Calculated properties

In experiments on SiS2 (I-42d), the volume is 21.34 Å³/atom (diffraction). HISS gives SiS2 (P3221) a V/N of 21.3 Å³/atom.
In the lab, unstrained GaP (F-43m) shows a volume of 20.24 Å³/atom (diffraction). LDA gives wurtzite GaP (P63mc) (biaxially strained by +0.5% in the (11-20) plane) a V/N of 19.8 Å³/atom.